Simulation summary

crystal & experiment & theory & remark & result \\
\hline
spinel cobalt(II) chromite & - & HSE06+D3 & D3 may have made this false & ε$_{∞}$ 4.72 \\
O'3-sodium nickelate & bulk modulus 119.6 GPa (monoclinic Jahn-Teller distorted layered, 290 K, high-pressure neutron powder diffraction) & PBEsol, Reuss's bound at 300 K, on the crystal relaxed again in that & - & bulk elastic modulus 113 GPa \\